Calculated properties

HfZrNb2O8 (space group C222) by DFT-r2SCAN (remark: doubtful: it includes the strain energy of another functional's geometry) → ΔH_f -3.14 eV/atom
SrYMg4 (space group P6_3mc, #186) by PET-OMat-S (machine-learned potential) → lowest zone-center optical phonon frequency (negative if imaginary) 58.61 cm^-1
Sb (space group Cmmm, #65) by TPSS → electronic density of states near the Fermi level (within about 0.4 eV) 0.536 states/eV per atom, relative energy E_rel (reference: I41/amd structure) -50.61 meV atom⁻¹
WMoO6, sheet, +1.5% biaxial strain in its plane by DFT-HSE06 → calculated minimum direct energy gap 1.739 eV
MnFeB8 (space group P2/m, #10) by PET-OMat-S (machine-learned potential) (remark: without LO-TO splitting) → highest optical phonon frequency at Γ 901 cm^-1
VReTe4 (space group P-6m2, #187), under 0.5 GPa pressure by HSEsol → magnetic moment 0.33 Bohr magnetons per atom
InSc3O6 (space group Cm), on the lattice of InGa3O6 by DFT-PBE → mean NN distance 1.965 angstrom, average Sc-site bond length (first coordination sphere) 2.000 angstrom
Pb3ZrTi2O9 (space group Pmm2, #25), under biaxial strain of +1.6% in the (001) plane by DFT-PBE → strain perpendicular to the (001) plane -4.526 %
InGaAl2N4 (space group P3m1), +3% uniaxial strain along [0001] by DFT-PBE → unit-cell parameter a 3.232 angstrom, c lattice constant 10.98 angstrom, calculated density 4.921 g/cc, mean NN distance 1.962 angstrom, distance from gallium to the closest atom in its first coordination shell 1.994 angstrom, largest Ga–ligand distance in the first coordination shell 2.008 angstrom
RuNiSi2 (space group P2_1, #4) by DFT (LDA) (remark: doubtful: it includes the strain energy of another functional's geometry) → ΔH_f -0.68 eV/atom
WTiSeTe3 (space group P3m1, #156) by rev-vdW-DF2 → lowest zone-center optical phonon frequency (negative if imaginary) 21.55 cm^-1
TlInS2 (space group R-3m, #166) by PBE0@PBE → calculated minimum direct energy gap 2.394 eV; vs experiment: TlInS2 (monoclinic layered, C2/c): smallest direct gap 2.28 eV (300 K, optical measurements)